Calculated properties

When Bi4S4I3Cl (Cm) is calculated with PET-OMat-S+D3(BJ) (machine-learned potential), the bulk modulus is 22 GPa.
When GaSbO4 (F-43m, No. 216) is calculated with HSE06, the bulk modulus is 94 GPa.
When Cs2GeCl5I (I4mm, No. 107) is calculated with PET-OMAD-S (machine-learned potential), the bulk modulus is 11 GPa.
Measurements on InPO4 (Cmcm) find a bulk modulus of 97 GPa (powder, synchrotron XRD in a diamond anvil cell). We ran PBEsol on CrVO4-type InPO4 (Cmcm) and found that its bulk modulus is 94 GPa.
We ran PET-OMAD-S (machine-learned potential) on MgCaSi (P63mc, No. 186) and found that its bulk modulus is 47 GPa.
We ran PBEsol on PbSrBa (F-43m, No. 216) and found that its bulk modulus is 22 GPa.
When Co2MnGd2 (Immm, No. 71) is calculated with r2SCAN (remark: not the ground state), the bulk modulus is 73 GPa.
When Zr2ScMg (P4mm, No. 99) is calculated with MACE-MPA-0 (machine-learned potential), the bulk modulus is 59 GPa.
When Sn2Cu2Pd (P-6m2, No. 187) is calculated with PET-OMat-S (machine-learned potential), the bulk modulus is 96 GPa.
When Ca4AsSbO (I4mm, No. 107) is calculated with LDA, the bulk modulus is 59 GPa.
We ran PET-OMat-S (machine-learned potential) on AlCu2Pt2 (I4/mmm, No. 139) and found that its bulk modulus is 172 GPa.
We ran PBEsol on Au3Rb2KCs3I3 (Cm, No. 8) and found that its bulk modulus is 10 GPa.
We ran PET-OMat-S (machine-learned potential) on GaAlSc6Si4 (C2/m, No. 12) and found that its bulk modulus is 91 GPa.
We ran MACE-MPA-0 (machine-learned potential) on CuNiLa2 (Amm2, No. 38) and found that its bulk modulus is 45 GPa.
We ran PET-OMAD-S (machine-learned potential) on PtSnCa2O6 (C2/m, No. 12) and found that its bulk modulus is 144 GPa.
When beta-GaCo (at 6 GPa) is calculated with PBEsol, the bulk modulus is 230 GPa.
We ran PET-OMAD-S (machine-learned potential) on ZnMg3Ca2 (R-3m, No. 166) and found that its bulk modulus is 31 GPa.
We ran PET-OMAD-S (machine-learned potential) on Ir3Si2 (P-3m1, No. 164) and found that its bulk modulus is 243 GPa.
When Ru2ZrHfAs2 (P-4m2, No. 115) is calculated with PBEsol, the bulk modulus is 164 GPa.
When CaBiO3 (R3) is calculated with PBEsol, the bulk modulus is 98 GPa.
When Al5PAs4 (R3m) is calculated with PBEsol, the bulk modulus is 75 GPa.
When PdAgNi2Ti8 (I4/mmm, No. 139) is calculated with PBEsol, the bulk modulus is 147 GPa.
We ran PBEsol on IrSiSe (P21/c, No. 14) and found that its bulk modulus is 162 GPa.
We ran PBEsol on Au2SiS3 (Cmc21, No. 36) and found that its bulk modulus is 15 GPa.
We ran SevenNet-l3i5+D3(BJ) (machine-learned potential) on Tl2H2TeSe (P-1, No. 2) and found that its bulk modulus is 12 GPa.
When SnAgTi (F-43m, No. 216) is calculated with PBEsol (remark: not the ground state), the bulk modulus is 100 GPa.
We ran SevenNet-0 (machine-learned potential) on Sc2TiAlO (P4/mmm) (remark: doubtful: it relaxed to a cell whose proportions differ from the given one's by over 8%) and found that its bulk modulus is 95 GPa.
We ran PBEsol on Pb3ZnSe4 (P4/mmm) and found that its bulk modulus is 51 GPa.
When AuBaGe3 (I4mm, No. 107) is calculated with HSE06, the bulk modulus is 69 GPa.
We ran MACE-MPA-0 (machine-learned potential) on RbTlO (R3m) and found that its bulk modulus is 26 GPa.
When Ca2AgAu (Fm-3m) is calculated with PBEsol, the bulk modulus is 50 GPa.
We ran PBEsol on Nb2W2Si7Ge (I4mm, No. 107) and found that its bulk modulus is 203 GPa.